Calculated properties

Q: What does r2SCAN+rVV10 give for C34H31NO2 in P1?
A: The calculated least direct gap is 4.14 eV.

Q: What does r2SCAN+rVV10 give for C10H22Cl2CuN2 in C2?
A: The calculated least direct gap is 1.37 eV.

Task: estimate the r2SCAN+rVV10 result for LuOBr in R-3m.
Answer: calculated least direct gap 4.37 eV

Q: What does DFT-HSE06 give for rhombohedral CsBe2UCl8 in R-3, #148?
A: The calculated least direct gap is 3.47 eV.

Task: estimate the DFT-HSE06 result for orthorhombic Ba3Ca3Cr2N8 in P2_12_12_1, #19.
Answer: calculated least direct gap 2.64 eV and calculated band gap with spin-orbit coupling 2.64 eV

Q: What does GW (G0W0 from r2SCAN) give for Ruddlesden–Popper Sr3Ti2O7 in I4/mmm, #139?
A: The calculated least direct gap is 4.17 eV, the quasiparticle weight at valence top is 0.74, the quasiparticle weight at conduction bottom is 0.75, the calculated band gap with spin-orbit coupling is 3.84 eV and the calculated least direct gap with spin-orbit coupling is 4.16 eV.
As measured, it has a band gap of 3.44 eV (powder, 295 K, diffuse reflectance).

Task: estimate the r2SCAN+rVV10 result for PtGa2I6Cl2 in C2/m.
Answer: calculated least direct gap 1.96 eV and calculated band gap with spin-orbit coupling 1.78 eV

Task: estimate the DFT-HSE06 result for monoclinic BaSr5O6 in C2/m, #12.
Answer: calculated least direct gap 4.44 eV and calculated band gap with spin-orbit coupling 4.42 eV

Task: estimate the DFT-HSE06 result for rhombohedral Sr2BiScO6 in R-3, #148.
Answer: calculated least direct gap 3.79 eV, calculated band gap with spin-orbit coupling 3.81 eV and calculated least direct gap with spin-orbit coupling 3.83 eV

Q: What does DFT-HSE06 give for KSrBP2O8 in Cc?
A: The calculated least direct gap is 7.30 eV and the calculated band gap with spin-orbit coupling is 7.25 eV.

Task: estimate the DFT-HSE06 result for K4AuI3 in Cmmm.
Answer: calculated least direct gap 3.69 eV, calculated band gap with spin-orbit coupling 3.63 eV and calculated least direct gap with spin-orbit coupling 3.63 eV

Task: estimate the DFT-HSE06 result for tetragonal MgO in P4_2/mnm, #136.
Answer: calculated least direct gap 5.12 eV and calculated band gap with spin-orbit coupling 5.12 eV
In experiments on MgO (Fm-3m), the band gap is 7.8 eV. In experiments on MgO (rock-salt, Fm-3m), the band gap is 8.0 eV (approximate value).

Q: What does DFT-r2SCAN give for monoclinic Li3TbY2S6 in C2/m, #12 (remark: 4f levels left out)?
A: The calculated least direct gap is 2.82 eV.

Task: estimate the DFT-HSE06 result for monoclinic Cs2Ag2CaCl6 in C2/m, #12.
Answer: calculated least direct gap 4.52 eV and calculated band gap with spin-orbit coupling 4.40 eV

Q: What does DFT-HSE06 give for tetragonal Ba2TcO4 in I4/mmm, #139?
A: The calculated least direct gap is 3.07 eV.

Q: What does DFT-HSE06 give for rhombohedral K3Nd3US8 in R-3m, #166 (remark: 4f levels left out)?
A: The calculated least direct gap is 2.59 eV.

Q: What does DFT-HSE06 give for orthorhombic C7H7BF3KO in Pca2_1, #29?
A: The calculated least direct gap is 5.00 eV and the calculated band gap with spin-orbit coupling is 4.99 eV.

Q: What does DFT-HSE06 give for tetragonal Ba2ZrVO6 in I4/mmm, #139?
A: The calculated least direct gap is 2.26 eV.

Task: estimate the DFT-HSE06 result for monoclinic AmS2 in P2_1/c, #14.
Answer: calculated least direct gap 0.68 eV

Task: estimate the DFT-HSE06 result for monoclinic C16H12CdN2O8 in P2/c, #13.
Answer: calculated least direct gap 3.95 eV and calculated band gap with spin-orbit coupling 3.95 eV

Q: What does r2SCAN+rVV10 give for monoclinic Rb2Ag2PuTe4 in C2/m, #12?
A: The calculated least direct gap is 0.14 eV and the calculated band gap with spin-orbit coupling is 0.14 eV.

Task: estimate the DFT-HSE06 result for orthorhombic Tl2MnCl3F in Immm, #71.
Answer: calculated least direct gap 3.43 eV and calculated band gap with spin-orbit coupling 3.16 eV

Q: What does DFT-r2SCAN give for Tl(NO3)2 in P1?
A: The calculated least direct gap is 2.71 eV and the calculated band gap with spin-orbit coupling is 2.63 eV.

Task: estimate the DFT-HSE06 result for Na2CeSbS4 in P2/m.
Answer: calculated least direct gap 2.13 eV

Q: What does DFT-HSE06 give for triclinic Rb2RhNp3O12 in P-1, #2?
A: The calculated least direct gap is 1.53 eV.

Task: estimate the DFT-HSE06 result for monoclinic TaNbRh2Sn2 in Pm, #6.
Answer: calculated least direct gap 1.49 eV, calculated band gap with spin-orbit coupling 1.43 eV and calculated least direct gap with spin-orbit coupling 1.45 eV

Q: What does DFT-HSE06 give for Cu2MnSnTe2S2 in C2?
A: The calculated least direct gap is 0.97 eV and the calculated band gap with spin-orbit coupling is 0.94 eV.

Q: What does DFT-HSE06 give for trigonal Ag3I2Cl in P3m1, #156?
A: The calculated least direct gap is 2.16 eV, the calculated band gap with spin-orbit coupling is 1.88 eV and the calculated least direct gap with spin-orbit coupling is 1.88 eV.

Q: What does DFT-HSE06 give for triclinic SrV3(BO3)4 in P1, #1?
A: The calculated least direct gap is 1.03 eV.

Task: estimate the DFT-HSE06 result for Sr3CaTc2N6 in P-3m1.
Answer: calculated least direct gap 2.26 eV and calculated band gap with spin-orbit coupling 2.13 eV

Task: estimate the DFT-HSE06 result for rhombohedral CdIn4As4Se in R3m, #160.
Answer: calculated least direct gap 0.44 eV, calculated band gap with spin-orbit coupling 0.31 eV and calculated least direct gap with spin-orbit coupling 0.31 eV

Task: estimate the DFT-HSE06 result for monoclinic TlSrBr3 in P2_1/m, #11.
Answer: calculated least direct gap 4.54 eV, calculated band gap with spin-orbit coupling 4.21 eV and calculated least direct gap with spin-orbit coupling 4.33 eV